Simulation summary

| Crystal | Symmetry | System | Method | Remark | VBM depth below vacuum [eV] | experimental value |
|---|---|---|---|---|---|---|
| w-BN | P63mc | (10-10) surface, 6.6 Å film | vdW-DF2 | - | 5.95 | - |
| SnGeBi₄Te₈ | C2/m | 2D sheet, 2 layers | HSE06@PBE | - | 5.02 | - |
| ZnP₂ | - | (001)-oriented film, about 14 Å thick, with Sb for the outermost P | AM05 | - | 4.07 | - |
| Si2GeSn | R3m | (11-20) surface, 8.2 Å film, hydrogen-capped | revPBE | - | 4.56 | - |
| InGaPSb | R3m | (112̄0) slab, 6.4 Å film | PBE | - | 4.83 | - |
| ZnNa₂GeO₄ | C222₁ | (110) slab, 10.9 Å film | PBEsol | - | 5.50 | - |
| rutile (TiO₂) | - | (100) slab, 4.6 Å film | PBEsol | - | 8.02 | TiO2 (P42/mnm): ionisation energy 7.57 eV (single crystal, (001) face, UPS work function plus XPS valence-band edge) |
| ordered Sb₂Se₁.₅Te₁.₅ | C2/m | (010) slab, 8.3 Å film | PBE | - | 4.94 | - |
| Al2AsSb | R3m | (11-20) surface, 10.4 Å film | HSE06 | - | 5.40 | - |
| monoclinic wolframite NbScO₄ | - | (001) slab, 7.6 Å film | r2SCAN | - | 6.77 | - |
| half-Heusler RuNbSb | - | (110) slab, 8.7 Å film | revPBE | - | 3.87 | - |
| zinc blende BP | - | (110) slab, 9.6 Å film | PBE+D3(BJ) | - | 5.56 | - |
| Sn2Pt2S3Se5 | Pm | sheet, 2 layers | r2SCAN+rVV10 | doubtful | 5.96 | - |
| Al₂ScLaO₆ | Imm2 | (100) slab, 10.6 Å film | HSE06 | doubtful: the cells may differ in a second way, such as a distortion that only some of them made, so their differences needn't come from the stated change | 6.63 | - |
| Mg₂Si | Fm3̄m | (110) slab, 4.5 Å film | RPBE | - | 3.68 | - |
| 3R-MoS2 | R3m | sheet, 4 layers | LDA | doubtful | 5.16 | MoS2 (2H monolayer, P63/mmc): ionisation energy 6.02 eV (monolayer, UPS) |